PET-OMat-S (machine-learned potential) run on PbFCl-type SmOCl finished: cell volume per atom = 18 Å3/atom; vs experiment: volume 17.76 Å³/atom (diffraction)
GGA-PBE run on ordered Hf0.5Ti0.5N in P4/mmm, no. 123, under uniaxial strain of +0.8% in the [110] direction finished: mean density of states in a window of roughly ±0.2 eV centred on E_F = 0.411 states/eV per atom, average band velocity magnitude at E_F = 7.365 10⁵ m/s, strain energy per atom = 1.145 meV/atom, uniaxial stress (tension positive) = 4.221 GPa